First-principles data

When ZnSO4 (Pnma) is measured, the volume is 11.48 Å³/atom (diffraction). Within MACE-MPA-0 (machine-learned potential), ZnSO4 (space group F-43m) is found to have a volume of 21 Å³/atom.
Within PBEsol, Ti3IrSi4 (space group Pm) is found to have an enthalpy of formation of -0.7 eV/atom.
Within PBEsol, RhO2 (space group Fm-3m) is found to have a volume of 9 Å³/atom.
Experiment gives LiF (Fm-3m) an electronic permittivity of 1.96 and a refractive index of 1.39 (at 580 nm). Within PBE, LiF (space group Fm-3m) is found to have a mean clamped-ion dielectric constant of 2.045, a direction-averaged n(0) of 1.430 and a birefringence n_∥ − n_⊥ relative to the optic axis of 0.000.